Simulation summary

Task: estimate the MACE-MPA-0 (machine-learned potential) result for MnRuBi4 (P2/m) (remark: not the ground state).
Answer: mean atomic volume 25.5 Å^3/atom

Q: What does DFT (r2SCAN) give for TiV2Mo (Fm-3m)?
A: The mean atomic volume is 14.7 Å^3/atom.

Task: estimate the hybrid DFT (HSE06) result for V2Rh (Fd-3m).
Answer: mean atomic volume 12.9 Å^3/atom

Task: estimate the MACE-MPA-0 (machine-learned potential) result for MgScSn2 (P4/mmm).
Answer: mean atomic volume 22.8 Å^3/atom

Q: What does PET-OMat-S (machine-learned potential) give for GaIn3As2BiSb (Cm)?
A: The mean atomic volume is 32.2 Å^3/atom.

Q: What does r2SCAN+rVV10 give for SnSi4O9 (C2)?
A: The mean atomic volume is 11.0 Å^3/atom.

Task: estimate the CAM-B3LYP result for NaMgSb (P4/nmm).
Answer: mean atomic volume 26.9 Å^3/atom
Experimentally, NaMgSb (P4/nmm) has a volume of 27.57 Å³/atom (diffraction).

Task: estimate the Stillinger-Weber (force field) result for Zn6S5Se (Pmm2).
Answer: mean atomic volume 20.4 Å^3/atom

Q: What does BEEF-vdW give for ordered Hg0.25Zn0.5Cd0.25S0.25Se0.75 (Cm) ((001) plane strained biaxially by +0.75%)?
A: The mean atomic volume is 26.6 Å^3/atom.

Q: What does DFT-PBEsol give for NiPt2B3 (C2/m)?
A: The mean atomic volume is 10.5 Å^3/atom.

Q: What does rVV10 give for ZrVCSi (P-3m1)?
A: The mean atomic volume is 14.0 Å^3/atom.

Task: estimate the DFT (LDA) result for ordered Sr0.5Ca0.5AuZn (P-3m1).
Answer: mean atomic volume 21.7 Å^3/atom

Q: What does DFT (LDA) give for CaPtBi2 (P-6m2)?
A: The mean atomic volume is 27.2 Å^3/atom.

Task: estimate the PET-MAD-S 1.6 (machine-learned potential) result for BaCu2GeS3Se (P1).
Answer: mean atomic volume 23.0 Å^3/atom

Q: What does SevenNet-0 (machine-learned potential) give for Co2Zn2Ge (P-3m1)?
A: The mean atomic volume is 13.8 Å^3/atom.

Task: estimate the r2SCAN+D3(BJ) result for Cd5HgS6 (P1).
Answer: mean atomic volume 21.1 Å^3/atom

Q: What does optB88-vdW give for ScNbMoGa (P4mm)?
A: The mean atomic volume is 17.6 Å^3/atom.

Task: estimate the DFT (r2SCAN) result for Ba2CuO2I (R-3m).
Answer: mean atomic volume 27.8 Å^3/atom
Experimentally, Ba2CuO2I (P21/m) has a volume of 28.10 Å³/atom (diffraction).

Task: estimate the DFT-PBEsol result for rhombohedral LaCoO3.
Answer: mean atomic volume 10.8 Å^3/atom
Experimentally, LaCoO3 (Pm-3m) has a volume of 11.15 Å³/atom (diffraction).

Q: What does hybrid DFT (HSE06) give for Nb4Al3 (P6/mmm)?
A: The mean atomic volume is 16.6 Å^3/atom.

Q: What does PET-MAD-S 1.6 (machine-learned potential) give for Cs2SICl3Br2 (Fmm2)?
A: The mean atomic volume is 34.3 Å^3/atom.

Q: What does WC give for ordered Ba0.5Sr0.5AlGaO4 (P-3) ((0001) plane strained biaxially by +1%)?
A: The mean atomic volume is 14.3 Å^3/atom.

Q: What does AM05 give for ordered PbSi0.5Ge1.5 (Cm) (external pressure of 6 GPa)?
A: The mean atomic volume is 25.4 Å^3/atom.

Task: estimate the SCAN+rVV10 result for Ca4SeSF4 (C2/m).
Answer: mean atomic volume 17.7 Å^3/atom